GaS [P63mc] (at the lattice parameters of GaSe) was studied in HSE06@PBE, where its computed smallest direct gap equals 1.617 eV. In the lab, unstrained GaS (P63/mmc) shows a smallest direct gap of 2.79 eV (powder, diffuse reflectance).
Fe3Co [Cmmm] was studied in SevenNet-l3i5 (machine-learned potential), where its energy of formation equals 0.00 eV/atom.